{"compound": "ordered Sn0.5Ge0.125Si0.375", "space_group": "P3m1", "method": "DFT-r2SCAN", "cell length a [Å]": 4.212, "unit cell dimension c [Å]": 14.27, "D_calc [g/cc]": 4.784, "mean distance to the closest neighbouring atom [Å]": 2.568, "d_min(Sn–first shell) [Å]": 2.595, "first-shell Sn bond distance (max.) [Å]": 2.729}
{"compound": "PbSiSr", "space_group": "Pnma", "method": "MACE-MPA-0 (machine-learned potential)", "bulk modulus K [GPa]": 40}
{"compound": "TeO2", "space_group": "Ima2", "system": "+4.5% shear strain between [001] and [100]", "experiment": "unstrained TeO2 (alpha-TeO2 (paratellurite), P41212): smallest direct gap 3.79 eV (powder, diffuse reflectance spectroscopy)", "method": "DFT-r2SCAN", "computed minimum direct band gap [eV]": 3.295}
{"compound": "B2 PdCu", "space_group": "Pm-3m", "experiment": "volume 13.34 Å³/atom (diffraction)", "method": "MEAM (force field)", "V/N [Å3/atom]": 12.7}